Simulation summary

GGA-PBEsol run on rhombohedral BaTiO3 [R3m], +1.5% biaxial strain in the (0001) plane (remark: without LO-TO splitting) finished: highest phonon wavenumber at q = 0 (without LO–TO splitting) = 512 cm⁻¹; vs measured: unstrained BaTiO3 (R3m): highest zone-centre phonon = 522 cm⁻¹ (single crystal, Raman scattering)
GGA-PBE run on TiSnSe2S2, sheet finished: electronic DOS in a window of about ±0.2 eV centered on the Fermi energy = 0.218 states/eV per atom
GGA-PBEsol run on TaTiC2 [P6_3mc], under 5 GPa pressure finished: electronic DOS in a window of about ±0.2 eV centered on the Fermi energy = 0.500 states/eV per atom
GGA-PBEsol run on diiron nitride [P-31m] finished: magnetization M = 0.92 μB/atom; vs measured: Fe2N (ζ, Pbcn): saturation moment per atom = 0.033 μB
r2SCAN meta-GGA run on Nb2MoN3 [P-6m2], +3% uniaxial deformation along [1-100] finished: atomic volume = 10.6 Å3/atom
GGA-PBEsol run on Zr3Ag [Pm-3m], -1.5% biaxial strain parallel to (001), zero out-of-plane strain (remark: without LO-TO splitting) finished: highest phonon wavenumber at q = 0 (without LO–TO splitting) = 208 cm⁻¹
PET-OMat-S (machine-learned potential) run on manganese [Im-3m] finished: C11 = 108.7 GPa, C12 = 114.1 GPa, C44 = 109.8 GPa
DFT-LDA run on TaNbMn4 [F-43m] finished: calculated energy gap = 0.00 eV
revPBE+D3(BJ) run on Cu2ZnSnO4 [P4mm], at 2 GPa finished: calculated energy gap = 0.00 eV
SevenNet-l3i5 (machine-learned potential) run on Pt3NiGeSi3 [Pm] finished: enthalpy of formation = -0.58 eV atom⁻¹
GGA-PBE run on fcc nickel finished: electronic DOS in a window of about ±0.2 eV centered on the Fermi energy = 1.662 states/eV per atom, Fermi-surface average of v_F = 2.833 10⁵ m/s, spin polarization near E_F = -78.80 %, Hill-averaged shear modulus G_H = 97.66 GPa, E_VRH = 252.5 GPa, C11 = 284.0 GPa; vs measured: shear modulus = 78 GPa (fcc), Young's modulus = 207 GPa, C11 = 248.1 GPa (fcc, 298 K)
GGA-PBE run on Cd2MgSeTe2 [P3m1], +2% biaxial strain in the (0001) plane finished: atomic volume = 34.1 Å3/atom
HSE06 hybrid DFT run on HfSnS2Se2 [P3m1], -1.5% uniaxial deformation along [11-20] finished: calculated lowest direct band-gap energy E_dir = 2.096 eV
r2SCAN meta-GGA run on chalcopyrite copper gallium diselenide [I-42d], under 2 GPa pressure finished: lowest ω_opt(Γ) (< 0 if imaginary) = 63.35 cm⁻¹
GGA-PBEsol run on ScMnCo [Imma] (remark: not the ground state) finished: atomic volume = 13.2 Å3/atom
GGA-PBE run on ZnSnO3 [Ibam] finished: atomic volume = 17.8 Å3/atom